compound  symmetry  system  experiment  functional  result
monoclinic LuScGe₂O₇  C2  -  -  r2SCAN meta-GGA  elastic Debye temperature 437.7 K
Al2PAs  P1  -  -  SevenNet-0 (machine-learned potential)  formation energy -0.57 eV per atom
tetragonal ScZrTaO₆  P4₂nm  -  -  mBEEF  calculated band gap 3.78 eV
triclinic C₁₂H₁₄N₄O₆Zn  P-1  -  volume 10.34 Å³/atom (273 K, diffraction)  PET-OMAD-S+D3(BJ) (machine-learned potential)  volume 9.2 Å³ per atom
trirutile MgTa₂O₆  -  -  volume 11.38 Å³/atom (diffraction)  HSE06 hybrid DFT  volume 11.4 Å³ per atom
W2MoCo3  Pmm2  at 1.5 GPa  -  PBEsol+DMFT  largest lasting moment of a d shell in the paramagnet 0.351 μB; largest instantaneous moment of a d shell 1.749 μB; mass enhancement of the quasiparticles 1.429
trigonal ordered Hf₀.₂₅Zr₀.₇₅P  P-3m1  P-3m1 configuration, 5% heteroatomic pairs  -  r2SCAN meta-GGA  volume 18.5 Å³ per atom
hexagonal NbCo₂  P6₃/mmc  +0.8% isotropic strain within the (0001) plane  unstrained NbCo2 (Fd-3m): volume 12.95 Å³/atom (diffraction)  DFT (PBEsol)  volume 12.4 Å³ per atom
orthorhombic Mo₂WSnS₈  Amm2  -  -  r2SCAN+D3(BJ)  density of states within about 0.4 eV of the Fermi level 0.361 states/eV per atom
orthorhombic HfZrCr₆N₈  Fmmm  constrained to the HfZrTi₆N₈ lattice  -  r2SCAN meta-GGA  density of states within about 0.4 eV of the Fermi level 0.207 states/eV per atom; spin polarisation near the Fermi level 13.73 %; largest spin moment on one atom 2.934 μB
rhombohedral ordered Rb₀.₈Na₀.₂H  R-3m  -  -  SevenNet-0 (machine-learned potential)  bulk modulus 14 GPa
orthorhombic Ag₂AsOF₅  Imm2  +1% isotropic strain within the (001) plane  -  DD-RSH-CAM  reflectance at 589 nm 2.861 %; refractive index at 589 nm 1.407; extinction coefficient at 589 nm 0.000; refractive index at 193 nm 1.506; extinction coefficient at 193 nm 0.002